Simulation summary

HSE06 gives cobalt gallium sulfide (Co5GaS8) (F-43m) an electronic permittivity of 12.9, a refractive index of 3.59, a birefringence of 0.000, a reflectance below the gap of 0.318 and an electronic polarisability of 41.2 Å³ per formula unit.
r2SCAN+U and HSE06 gives strontium magnesium nickel fluoride (SrMgNiF6) (P-31c) an electronic permittivity of 2.04, an ionic permittivity of 3.87, a refractive index of 1.43, a birefringence of 0.010, a reflectance below the gap of 0.031 and an electronic polarisability of 7.62 Å³ per formula unit.
r2SCAN and r2SCAN+rVV10 predicts that Ba2SnTe2S2 (P2_1/m) has an electronic permittivity of 6.15, an ionic permittivity of 6.62, a refractive index of 2.48, a birefringence of 0.263, a reflectance below the gap of 0.181 and an electronic polarisability of 35.1 Å³ per formula unit.
HSE06 gives calcium magnesium sulfide (CaMgS2) (R-3m) an electronic permittivity of 4.74, a refractive index of 2.18, a birefringence of 0.006, a reflectance below the gap of 0.137 and an electronic polarisability of 10.7 Å³ per formula unit.
r2SCAN predicts that Te2SO4F6 (P212121) has an electronic permittivity of 2.67, an ionic permittivity of 5.53, a refractive index of 1.63, a birefringence of 0.094, a reflectance below the gap of 0.058 and an electronic polarisability of 16.9 Å³ per formula unit.
HSE06 predicts that CaBi2Te4 (R-3m) has an electronic permittivity of 13.5, a refractive index of 3.68, a birefringence of 0.663, a reflectance below the gap of 0.328 and an electronic polarisability of 46.4 Å³ per formula unit.
HSE06 predicts that Pt3P2S8 (P-3m1) has an electronic permittivity of 5.53, a refractive index of 2.35, a birefringence of 0.058, a reflectance below the gap of 0.163 and an electronic polarisability of 44.2 Å³ per formula unit.
HSE06 gives calcium metasilicate (CaSiO3) (Imma) an electronic permittivity of 3.45, a refractive index of 1.86, a birefringence of 0.005, a reflectance below the gap of 0.090 and an electronic polarisability of 4.89 Å³ per formula unit. In the lab, CaSiO3 (phase not stated) shows a refractive index of 1.61. In the lab, CaSiO3 (wollastonite, P-1) shows a size of the birefringence of 0.014 (single crystal, at 589 nm).
HSE06 gives NiCr3(PO4)4 (Pm) an electronic permittivity of 4.02, a refractive index of 2.00, a birefringence of 0.242, a reflectance below the gap of 0.112 and an electronic polarisability of 30.9 Å³ per formula unit.
r2SCAN+U and HSE06 predicts that Zn2NiSeO6 (C2/c) has an electronic permittivity of 3.99, an ionic permittivity of 7.21, a refractive index of 2.00, a birefringence of 0.083, a reflectance below the gap of 0.111 and an electronic polarisability of 12.5 Å³ per formula unit.
r2SCAN predicts that α-sodium molybdate has an electronic permittivity of 2.81, an ionic permittivity of 3.13, a refractive index of 1.68, a birefringence of 0.000, a reflectance below the gap of 0.064 and an electronic polarisability of 8.36 Å³ per formula unit. In the lab, it shows a refractive index of 1.714 (powder, at 589 nm, grain immersion).
HSE06 predicts that zirconium tin fluoride (ZrSnF6) (Fm-3m) has an electronic permittivity of 2.21, a refractive index of 1.49, a birefringence of 0.000, a reflectance below the gap of 0.038 and an electronic polarisability of 11.8 Å³ per formula unit.
r2SCAN+U and HSE06 gives SrMo3O6(PO4)2 (P2_1/m) an electronic permittivity of 3.53, an ionic permittivity of 7.16, a refractive index of 1.88, a birefringence of 0.209, a reflectance below the gap of 0.093 and an electronic polarisability of 28.9 Å³ per formula unit.
HSE06 predicts that IrTe6Br3 (R-3c) has an electronic permittivity of 9.17, a refractive index of 3.03, a birefringence of 0.732, a reflectance below the gap of 0.254 and an electronic polarisability of 54.1 Å³ per formula unit.
HSE06 predicts that indium gallium phosphide (In7GaP8) (F-43m) has an electronic permittivity of 9.11, a refractive index of 3.02, a birefringence of 0.000, a reflectance below the gap of 0.252 and an electronic polarisability of 69.1 Å³ per formula unit.
r2SCAN gives lanthanum bismuth oxide (LaBiO4) (C2/c) an electronic permittivity of 5.04, an ionic permittivity of 12.3, a refractive index of 2.25, a birefringence of 0.171, a reflectance below the gap of 0.147 and an electronic polarisability of 12.2 Å³ per formula unit.
r2SCAN gives wulfenite (PbMoO4) (I41/a) an electronic permittivity of 4.91, an ionic permittivity of 23.5, a refractive index of 2.22, a birefringence of 0.089, a reflectance below the gap of 0.143 and an electronic polarisability of 12.1 Å³ per formula unit. In experiments on PbMoO4 (I41/a), the refractive index is 2.402 (wulfenite, tetragonal, at 671 nm) and the size of the birefringence is 0.122 (wulfenite, at 589 nm).
HSE06 predicts that zinc chromium fluoride (ZnCr2F12) (P-1) has an electronic permittivity of 2.77, a refractive index of 1.66, a birefringence of 0.031, a reflectance below the gap of 0.062 and an electronic polarisability of 15.6 Å³ per formula unit.
HSE06 predicts that γ-dipotassium carbonate has an electronic permittivity of 2.24, a refractive index of 1.50, a birefringence of 0.111, a reflectance below the gap of 0.039 and an electronic polarisability of 6.48 Å³ per formula unit. Measurements on it find a refractive index of 1.531 (monoclinic, at 589 nm).
r2SCAN and HSE06 gives gadolinium hafnium oxide (Gd2HfO5) (Cmcm) an electronic permittivity of 3.48, an ionic permittivity of 8.63, a refractive index of 1.87, a birefringence of 0.038, a reflectance below the gap of 0.091 and an electronic polarisability of 13.8 Å³ per formula unit.
r2SCAN predicts that Sc2O3 (R-3c) has an electronic permittivity of 4.39, an ionic permittivity of 14.6, a refractive index of 2.10, a birefringence of 0.073, a reflectance below the gap of 0.125 and an electronic polarisability of 7.39 Å³ per formula unit. When Sc2O3 (Ia-3) is measured, the electronic permittivity is 3.96 (square of refractive index). When Sc2O3 (cubic, Ia-3) is measured, the refractive index is 1.964.
r2SCAN predicts that In5S5Cl (P2_1/m) has an electronic permittivity of 7.10, an ionic permittivity of 19.8, a refractive index of 2.67, a birefringence of 0.128, a reflectance below the gap of 0.206 and an electronic polarisability of 43.0 Å³ per formula unit.
r2SCAN predicts that silver scandium zirconium sulfide (AgScZrS4) (Imma) has an electronic permittivity of 8.17, an ionic permittivity of 15.7, a refractive index of 2.86, a birefringence of 0.070, a reflectance below the gap of 0.232 and an electronic polarisability of 26.0 Å³ per formula unit.
HSE06 gives ZnFeSn2O6 (P1) an electronic permittivity of 4.05, a refractive index of 2.01, a birefringence of 0.061, a reflectance below the gap of 0.113 and an electronic polarisability of 14.0 Å³ per formula unit.
r2SCAN gives Zn2PtO4 (P4322) an electronic permittivity of 5.50, an ionic permittivity of 5.03, a refractive index of 2.35, a birefringence of 0.031, a reflectance below the gap of 0.162 and an electronic polarisability of 11.2 Å³ per formula unit.
r2SCAN predicts that tricalcium diborate (Ca3(BO3)2) (Pnnm) has an electronic permittivity of 2.87, an ionic permittivity of 5.06, a refractive index of 1.69, a birefringence of 0.020, a reflectance below the gap of 0.066 and an electronic polarisability of 12.5 Å³ per formula unit.
r2SCAN+U and PBEsol+U gives barium vanadium oxide (Ba8V7O22) (C2/m) an electronic permittivity of 6.60, a refractive index of 2.57, a birefringence of 0.739, a reflectance below the gap of 0.193, an electronic polarisability of 86.1 Å³ per formula unit and a highest polar longitudinal frequency of 911 cm-1.
HSE06 predicts that AlSiP3 (Pnma) has an electronic permittivity of 11.4, a refractive index of 3.38, a birefringence of 0.125, a reflectance below the gap of 0.295 and an electronic polarisability of 16.5 Å³ per formula unit.
HSE06 predicts that P2S7 (P-1) has an electronic permittivity of 4.77, a refractive index of 2.19, a birefringence of 0.322, a reflectance below the gap of 0.138 and an electronic polarisability of 28.5 Å³ per formula unit.
r2SCAN+rVV10 and HSE06 predicts that cesium cobalt sulfide (Cs2CoS2) (Ibam) has an electronic permittivity of 4.01, an ionic permittivity of 3.55, a refractive index of 2.00, a birefringence of 0.223, a reflectance below the gap of 0.111 and an electronic polarisability of 18.3 Å³ per formula unit.
r2SCAN+rVV10 and HSE06 predicts that CsEuBr3 (Pnma) has an electronic permittivity of 2.92, an ionic permittivity of 4.07, a refractive index of 1.71, a birefringence of 0.011, a reflectance below the gap of 0.069 and an electronic polarisability of 18.2 Å³ per formula unit.
r2SCAN predicts that copper diphosphide (CuP2) (P2_1/c) has an electronic permittivity of 14.5, an ionic permittivity of 0.39, a refractive index of 3.81, a birefringence of 0.157, a reflectance below the gap of 0.341 and an electronic polarisability of 9.36 Å³ per formula unit. When CuP2 (monoclinic, P21/c) is measured, the electronic permittivity is 10.5 (film, 300 K, spectroscopic ellipsometry).